Calculated properties

DFT-r2SCAN predicts that Al2Ga2Lu (I4/mmm, #139) has a volume of 18.3 Å3/atom.
DFT-HSE06 predicts that PdLa4O8 (Cmmm, #65) has a density of 7.093 g/cm^3, an avg. NN distance r_NN of 2.121 angstrom, a lattice constant a of 5.444 angstrom, a lattice parameter b of 12.64 angstrom, a c-axis length of 5.374 angstrom and an avg. NN distance at the Pd site (6 neighbors) of 1.972 angstrom.
BEEF-vdW gives TaS2 (tantalum disulphide) (R-3m, #166) a volume of 21.2 Å3/atom. In the lab, TaS2 (Fmm2) shows a volume of 35.06 Å³/atom (diffraction).
DFT-PBEsol predicts that Ta3W2Mo3 (Pmmm) (-1% biaxial strain in the (001) plane) has a mean density of states in a window of roughly ±0.2 eV centred on E_F of 0.498 states/eV per atom, an elastic strain energy of 5.061 meV atom⁻¹ and a ⟨σ_∥⟩ (tension positive) of -4.884 GPa.
DFT-PBEsol gives a sheet of Sn2SSe (isotropic in-plane strain of +0.75%) a harmonic mean of the directional hole effective masses of 0.159 m₀, an elastic strain energy of 0.891 meV atom⁻¹ and an average in-plane stress σ_2D (+ tensile, − compressive) of 0.455 N/m.
DFT-r2SCAN predicts that YH3 (Pmmn) has a volume of 8.8 Å3/atom. In experiments on YH3 (P-3c1), the volume is 9.57 Å³/atom (diffraction).
HSE06+D3 predicts that N (elemental nitrogen) (P4_2/mnm, #136) (P = 4 GPa) (remark: doubtful: two programs disagree under rVV10) has a lattice constant a of 3.536 angstrom, a shortest bond length from N to its first coordination sphere of 1.100 angstrom, a maximum first-shell bond length around nitrogen of 1.100 angstrom and a relative volume change of -29.43 %.
HSE12s predicts that AlAgRhTi (I-4m2, #119) (remark: doubtful: the cell is unstable against strain in DFT) has a C11 of 125.3 GPa, a C12 of 211.3 GPa, a C13 of 136.5 GPa, a C33 of 219.4 GPa and a C44 of 16.62 GPa.